Simulation summary

- BeBaO$_2$ [Cmce]: r2SCAN meta-GGA B$_0$ 107 GPa
- Mg$_{19}$SbC$_2$ON$_7$S$_2$ [P6$_3$/mmc]: r2SCAN meta-GGA B$_0$ 96 GPa
- MgBaNaKI$_6$ [Cc]: r2SCAN meta-GGA B$_0$ 12 GPa
- Sn$_2$TiO$_4$ [C2/m]: r2SCAN meta-GGA B$_0$ 31 GPa
- Al$_2$CuNi$_3$Ta$_2$ [Pn$\bar{3}$m]: r2SCAN meta-GGA B$_0$ 203 GPa
- FeN [P42/mmc]: r2SCAN meta-GGA B$_0$ 185 GPa; vs experiment: FeN (P63/mmc): bulk modulus 185 GPa (single crystal, single-crystal synchrotron XRD in a diamond anvil cell)
- Ba3Hf2O7 [I4/mmm]: r2SCAN meta-GGA B$_0$ 135 GPa
- Ru$_2$O$_3$ [R$\bar{3}$c]: r2SCAN meta-GGA B$_0$ 261 GPa
- LaNiO2 [C2/m]: r2SCAN+U B$_0$ 105 GPa
- ScY$_3$P$_4$ [C2/m]: r2SCAN meta-GGA B$_0$ 92 GPa
- AuGeP [R3m]: r2SCAN+rVV10 B$_0$ 81 GPa
- GaCu$_2$O$_4$ [Imma]: r2SCAN+U B$_0$ 191 GPa
- SnCo$_2$Fe$_2$Ti$_2$Ge [P4mm]: r2SCAN meta-GGA B$_0$ 163 GPa
- YRuSiO6 [P-31c]: r2SCAN meta-GGA B$_0$ 186 GPa
- NiCa$_2$Si$_3$ [Fmmm]: r2SCAN meta-GGA B$_0$ 77 GPa
- VI$_3$ [P4$_2$/m]: r2SCAN+U+rVV10 B$_0$ 13 GPa
- (C6H16O3N2)Cl2·H2O [P1]: r2SCAN+rVV10 B$_0$ 19 GPa
- ordered CdTe$_{0.875}$Se$_{0.125}$ [F$\bar{4}$3m]: r2SCAN+rVV10 B$_0$ 44 GPa
- SiF$_4$ [I$\bar{4}$3m]: r2SCAN+rVV10 B$_0$ 12 GPa
- Tc2ZnSi3 [P4/nmm]: r2SCAN meta-GGA B$_0$ 195 GPa
- Al$_2$Sr$_2$SiO$_7$ [P2$_1$]: r2SCAN meta-GGA B$_0$ 106 GPa
- PbRbCl$_3$ [Cmcm]: r2SCAN+rVV10 B$_0$ 24 GPa
- Mn4PtAl2B4O12 [I-42m]: r2SCAN+U B$_0$ 147 GPa
- Fe21Ga7O40 [P1]: r2SCAN+U B$_0$ 183 GPa